Simulation summary

BaRhSiGe$_2$ (Fmm2, No. 42) was studied in LAK (remark: doubtful: it includes the strain energy of another functional's geometry), where its energy of mixing ΔE$_{mix}$ (reference states: BaRhGe$_3$ and BaRhSi$_3$, both in space group I4mm) equals 25.15 meV atom⁻¹.
Within r2SCAN+rVV10, Zr3SSeTe4 (No. 156) (+2% (0001) biaxial strain) is found to have a DOS near E$_F$ (about ±0.2 eV) of 0.118 states/eV per atom, a strain energy E$_s$ of 6.574 meV atom⁻¹ and a ⟨σ$_∥$⟩ (tension positive) of 1.938 GPa.
Mg$_3$Pd$_2$CuGa$_3$ (P$\bar{6}$2m, No. 189) was studied in PET-OMat-S (machine-learned potential), where its G$_{VRH}$ equals 35.68 GPa, its isotropic Young's modulus in the Voigt–Reuss–Hill (VRH) scheme equals 93.20 GPa, its elastic tensor component C$_{11}$ equals 141.5 GPa, its elastic tensor component C$_{12}$ equals 59.46 GPa, its elastic tensor component C$_{13}$ equals 65.52 GPa and its elastic tensor component C$_{33}$ equals 83.07 GPa.
Within BEEF-vdW, MgLa$_4$Ga (P4/mmm, No. 123) is found to have an atomic volume of 32.0 Å³/atom.
Within MACE-MPA-0 (machine-learned potential), Rb2BaPtO4 (I-4m2, #119) is found to have an elastic tensor component C$_{11}$ of 71.39 GPa, an elastic tensor component C$_{12}$ of 73.96 GPa, an elastic tensor component C$_{13}$ of 15.11 GPa, an elastic tensor component C$_{33}$ of 65.51 GPa and an elastic tensor component C$_{44}$ of 6.98 GPa.
Within rVV10, SrHgAsI (R-3m) is found to have an atomic volume of 33.6 Å³/atom.
Within r2SCAN, Sn$_3$C$_3$Si$_2$ (P3m1, No. 156) is found to have an atomic volume of 16.8 Å³/atom.
HfTaGe (Ima2) was studied in LDA, where its atomic volume equals 17.2 Å³/atom.
Within MACE-MPA-0 (machine-learned potential), Ti$_2$VRh$_9$ (P$\bar{3}$m1, No. 164) is found to have an atomic volume of 14.2 Å³/atom.
SnPtO$_4$ (P2/m, No. 10) was studied in r2SCAN (remark: without LO-TO splitting), where its highest-frequency Γ mode without LO–TO splitting equals 786 cm-1.
Within HSE06, Ca$_2$ZnSnN (P4/mmm, No. 123) (on the lattice of Ca2MgSnN) is found to have a DOS near E$_F$ (about ±0.2 eV) of 0.423 states/eV per atom.
Within SevenNet-l3i5 (machine-learned potential), CsZnAlF$_6$ (P312, No. 149) is found to have a heat of formation of -3.07 eV per atom.
Within r2SCAN, ST12 Ge (remark: without LO-TO splitting) is found to have a highest-frequency Γ mode without LO–TO splitting of 288 cm-1. As measured, Ge (diamond type, Fd-3m) has a highest zone-centre phonon of 301 cm⁻¹ (Raman scattering).
Within PBEsol, Mg$_3$ZnS$_3$Te (R3m, No. 160) (remark: doubtful) is found to have an orientationally averaged effective hole mass (harmonic average) of 0.499 m_0.
Within PBEsol, CaCu$_2$Sn (R$\bar{3}$m, No. 166) is found to have an elastic tensor component C$_{33}$ of 52.98 GPa, an elastic tensor component C$_{44}$ of 20.43 GPa, an intraband plasma frequency ω$_p$ (isotropic average) of 4.756 eV, a bare in-plane plasma frequency ω$_p$,ab of 5.379 eV, a ħω_p,c of 3.158 eV and a direction-averaged ρλ of 18.29 10⁻¹⁶ Ω m².
Within SG4, SrSiO3 (Pm-3m) is found to have an atomic volume of 9.8 Å³/atom. Experiment gives SrSiO3 (C2/c) a volume of 14.92 Å³/atom (293 K, diffraction).